Calculated properties

formula & symmetry & system & theory & remark & result & measured \\
\hline
ordered Hf0.5Ti0.5S2 & Pc & (010) surface, 6.2 Å thick & PET-OMAD-S (machine-learned potential) & doubtful & E_surf 0.39 J/m2 & - \\
alpha-GaN & - & (10-10) surface, 11.0 Å thick & DFT-r2SCAN & - & EA 3.83 eV & electron affinity = 4.06 eV ((10-10) face, scanning tunnelling spectroscopy in vacuum) \\
CaYAsS & P4/mmm & (110) surface, 11.4 Å thick & revPBE & doubtful: it includes the strain energy of another functional's geometry & E_surf 0.47 J/m2 & - \\
MoPt2Si3 & Pmc21 & - & DFT-PBEsol & - & density of electronic states g(E) within roughly 0.4 eV on either side of the Fermi level 0.217 states/eV per atom & - \\